DFT results

Eu₄Ga₂Mg₃Sn₃ (P6₃/mmc) by PBE+U -> largest atomic spin magnetic moment 6.800 Bohr magnetons
Au₄CeSi₂ (Cmmm) by DFT-PBE -> largest atomic spin magnetic moment 0.634 Bohr magnetons
BaGa₂Mn₂O₆ (I4̄2m) by DFT (r2SCAN) -> largest atomic spin magnetic moment 4.490 Bohr magnetons
LiNbO3-type nickel titanium oxide by mBJ -> largest atomic spin magnetic moment 1.734 Bohr magnetons; vs observed: NiTiO3 (R-3): ordered moment 2.25 μB (powder, for Ni, neutron diffraction)